Simulation summary

compound  symmetry  system  theory  calculated band gap [eV]  experiment
tetragonal SrCuIn2Sn  I4mm, tetragonal  -  DFT (LDA)  0.00  -
monoclinic MgZn5S4Te2  Cm, monoclinic  -  DD-r2SCANH+SOC  2.22  -
3R-CuCNS  -  -  DD-RSH-CAM  4.73  band gap = 3.6 eV (beta, hexagonal (rhombohedral), powder, UV-visible absorption)
Rb2NaAsBr2Cl4  I4/mmm  on the lattice of Cs2NaAsBr2Cl4  DFT-PBEsol  2.76  -
triclinic YSc5WO12  P1, triclinic  (001)-plane biaxial strain: -1%  DD-r2SCANH  5.43  -
rhombohedral HfHgS2  R-3m, rhombohedral  -  DFT (r2SCAN)  0.25  -
rhombohedral LiCdSeCl  R3m, rhombohedral  lattice fixed to that of LiMgSeCl  DD-PBE0  3.05  -
orthorhombic Fe3Ga  Immm, orthorhombic  -  TM  0.00  -
orthorhombic Rb2PdF3Cl  Amm2, orthorhombic  -  TASK  2.40  -
LiTa3O8  Cm  -  DFT (r2SCAN)  3.29  -
trigonal BeZn3S3Te  P3m1, trigonal  -  GW (G0W0@HSE06)  1.88  -
CaHN  I4mm  -  TASK  3.95  -
rhombohedral Zn3MoO6  R-3, rhombohedral  -  hybrid DFT (HSE06)  3.17  -
orthorhombic In3Al2NP4  Imm2, orthorhombic  -  HSEsol  0.75  -
Tl2FBr  R-3m  on the lattice of Cs2FBr  evGW@r2SCAN  4.94  -
rhombohedral Mg3Pd3In  R-3m, rhombohedral  -  hybrid DFT (HSE06)  0.00  -